First-principles data

formula; space group; case; expt.; method; result
SrRhGeSi₂; I4mm; neutral vacant strontium site (VSr), 25-atom cell; -; HSE06; density of states within about 0.4 eV of the Fermi energy 0.360 states/eV per atom
ordered Ta₀.₅Nb₀.₅P; Pm; -; -; r2SCAN; "density of states within about 0.4 eV of the Fermi energy 0.463 states/eV per atom; excess enthalpy over a mechanical mixture of Cmcm TaP and Cmcm NbP 0.094 meV atom⁻¹"
NbSi4C5; P3m1; -; -; GAM; density of states within about 0.4 eV of the Fermi energy 0.226 states/eV per atom
Y₂FePt₃Si₄; C222; lutetium incorporated on the yttrium sublattice (LuY), 1 in 6; -; r2SCAN; density of states within about 0.4 eV of the Fermi energy 0.374 states/eV per atom
MgPt₅P; P4/mmm; -; -; SOGGA; density of states within about 0.4 eV of the Fermi energy 0.411 states/eV per atom
Ta₄B₇P; P6/mmm; far pair; -; r2SCAN; density of states within about 0.4 eV of the Fermi energy 0.323 states/eV per atom
Zr5Ir3; P63/mcm; Hf substituting for Zr (8-fold site), 1 in 20; -; MS-PBEl; density of states within about 0.4 eV of the Fermi energy 0.851 states/eV per atom
TiCu₂Al; Fm-3m; rhenium incorporated on the titanium sublattice (ReTi), 1 in 8; -; r2SCAN; density of states within about 0.4 eV of the Fermi energy 0.497 states/eV per atom
NiIn₂Te₄; I-4; -; -; LDA; density of states within about 0.4 eV of the Fermi energy 0.735 states/eV per atom
MoPt2-type WPt₂; -; -; -; r2SCAN+D3(BJ); density of states within about 0.4 eV of the Fermi energy 0.489 states/eV per atom
Sc₃Co₈Sn; P3m1; iron incorporated on the cobalt sublattice (FeCo) (site 1 of 4), 1 in 24; -; r2SCAN; "density of states within about 0.4 eV of the Fermi energy 0.853 states/eV per atom; spin polarisation in the vicinity of the Fermi level -56.71 %; M_tot per cell 34.69 μ_B; highest spin magnetic moment among all atomic sites 2.768 μ_B"
ScHf3Te8; C2/m; -; -; HSE06+D3(BJ); density of states within about 0.4 eV of the Fermi energy 0.226 states/eV per atom
Hf2Pd9Sn; P4/mmm; -; -; AM05; density of states within about 0.4 eV of the Fermi energy 0.168 states/eV per atom
L10 CoPt; P4/mmm; -; ordered moment = 1.7 μB (for Co, on a powder), magnetic anisotropy constant = 4.9 MJ/m³; LDA; "density of states within about 0.4 eV of the Fermi energy 1.251 states/eV per atom; spin polarisation in the vicinity of the Fermi level -47.20 %; highest spin magnetic moment among all atomic sites 1.772 μ_B; magnetocrystalline anisotropy energy (positive for an easy axis) 0.842 meV atom⁻¹; K_u 10.45 MJ/m³; atomic orbital magnetic moment (most magnetic element) 0.096 μ_B"
IrNi₂; I4/mmm; platinum incorporated on the iridium sublattice (PtIr), 11.1% Pt; -; optB86b-vdW; density of states within about 0.4 eV of the Fermi energy 1.700 states/eV per atom
MnCo2Ni2Pt3; Cm; -; -; r2SCAN; "density of states within about 0.4 eV of the Fermi energy 0.758 states/eV per atom; spin polarisation in the vicinity of the Fermi level -55.74 %; highest spin magnetic moment among all atomic sites 3.871 μ_B; excess enthalpy over a mechanical mixture of Fmm2 MnCo₂Ni₅ and Fmm2 MnCo₂Pt₅ -30.62 meV atom⁻¹"